When γ-TiCu (P4/nmm) (-0.8% uniaxial strain along [100]) is calculated with AM05, the density of states within about 0.2 eV of the Fermi level is 0.625 states/eV per atom and the mean Fermi velocity is 3.800 10⁵ m/s.
When the calcium aluminum antimonide Ca2AlSb (Amm2, orthorhombic) is calculated with LAK, the formation energy is -0.59 eV per atom.
When the barium niobium zirconium oxide Ba2NbZrO6 (P4/mmm, tetragonal) ((100) in-plane biaxial strain of -4.5%) is calculated with SevenNet-0 (machine-learned potential), the volume is 14.1 Å³ per atom.
When IrO2 (P42/mnm) (+1.5% biaxial strain in the (110) plane, other dimensions held) is calculated with SCAN, the density of states within about 0.2 eV of the Fermi level is 0.512 states/eV per atom.
When SnSiO4 (C2) is calculated with DFT-LDA (remark: doubtful), the hole mass (harmonic mean over directions) is 6.150 m_e.
When the barium zirconium hafnium oxide Ba2ZrHfO6 (Fm-3m, cubic) is calculated with DFT (PBEsol), the volume is 14.4 Å³ per atom.
We ran DFT (PBEsol) on In2B2P3As (Pm) and found that its density of states within about 0.2 eV of the Fermi level is 0.190 states/eV per atom.
Measurements on WSSe (alloy, P63/mmc) find an optical gap of 1.77 eV (1 layer, micro-photoluminescence peak). When WSSe (P-6m2) (at 1.5 GPa) is calculated with PBE+D3(BJ), the theoretical smallest direct gap is 1.561 eV.